{"compound": "ordered InTe0.5Se0.5", "space_group": "R3m, no. 160", "system": "atomically thin sheet, 1-layer-thick film", "method": "LDA (VWN)", "electron band mass [m_0]": 0.16}
{"compound": "Ga4P3N", "space_group": "P-43m, no. 215", "system": "neutral native N interstitial (N_{i}), 32-atom host supercell", "method": "GGA-PBE", "density of electronic states g(E) within roughly 0.4 eV on either side of the Fermi level [states/eV per atom]": 0.100}
{"compound": "Sc2AlN3", "space_group": "I4/mmm", "system": "(001) surface, 19.6 Å film", "method": "DFT-LDA", "remark": "doubtful: the gap is so narrow that the bands may be crossed or inverted", "computed bandgap energy [eV]": 0.06}
{"compound": "ordered SnSe0.5Te0.5", "space_group": "P21/m, no. 11", "method": "r2SCAN+rVV10", "ΔEf [eV/atom]": -0.36}
{"compound": "YSc4N5(100) slab", "space_group": "C2/m, no. 12", "system": "14.1 Å slab", "method": "rev-vdW-DF2", "electron affinity [eV]": 3.82}
{"compound": "pyrite-type SiAs2", "space_group": "Pa-3", "system": "neutral C interstitial, 24-atom cell, As-rich", "method": "r²SCAN", "remark": "doubtful: it includes the strain energy of another functional's geometry", "ΔEf [eV]": 2.51}
{"compound": "ordered InSb0.25As0.25P0.5", "space_group": "P-42m, no. 111", "method": "PET-OMAD-S (machine-learned potential)", "bulk modulus [GPa]": 54}
{"compound": "ordered Hf0.5Ti0.5N", "space_group": "P4/mmm, no. 123", "system": "neutral Hf antisite on the Ti site (Hf_{Ti}), 32-atom host supercell", "method": "GGA-PBEsol", "density of electronic states g(E) within roughly 0.4 eV on either side of the Fermi level [states/eV per atom]": 0.361}
{"compound": "Li4Mg", "space_group": "C2/m", "method": "GGA-PBEsol", "lattice constant a [Å]": 13.99, "b [Å]": 4.939, "cell length c [Å]": 2.982, "ρ_calc [g/cm³]": 0.856, "average nearest-neighbor distance [Å]": 2.872, "lattice angle β of the conventional cell [°]": 101.2}
{"compound": "CsRbAgInBr6", "space_group": "F-43m, no. 216", "method": "MACE-MPA-0 (machine-learned potential)", "ΔEf [eV/atom]": -1.29}
{"compound": "Sn2GeSe6", "space_group": "R-3, no. 148", "system": "atomically thin sheet, 1-layer-thick film", "method": "MS2", "remark": "doubtful: it includes the strain energy of another functional's geometry", "ΔEf [eV/atom]": -0.31}
{"compound": "Ag3Sb", "space_group": "Pmm2, no. 25", "method": "r²SCAN", "ΔEf [eV/atom]": 0.11, "measured": "formation enthalpy = 0.841 kJ/mol (298.15 K, solid-state galvanic cell)"}